[MN15] KInC2O6 (R-3): calculated energy gap = 7.5 eV
[DD-r2SCANH] triclinic InPS2Se2 (#1): calculated energy gap = 3.2 eV
[r2SCAN+D4] C18H10Cl2O2Te2 (P21/c): calculated energy gap = 1.1 eV
[DFT-PBEsol] orthorhombic LaSO (#64), (010) in-plane biaxial strain of -3.6%: calculated energy gap = 1.5 eV [expt.: unstrained LaSO (Cmce): band gap 2.56 eV (powder, diffuse reflectance)]
[r2SCAN+D3(BJ)] triclinic C14H12Br4 (#2), at 1 GPa: calculated energy gap = 2.4 eV
[DFT (LDA)] C16H8Br8GaS4Se8 (C2/c), +1% uniaxial strain along [001], other dimensions held: calculated energy gap = 0.0 eV
[LAK] rhombohedral Al3B4N7 (#160), under uniaxial strain of -1% in the [11-20] direction: calculated energy gap = 4.0 eV
[DFT-r2SCAN] tetragonal Cu2GaTiS4 (copper gallium titanium sulfide) (#82), keeping the Cu2GaAlS4 lattice: calculated energy gap = 0.0 eV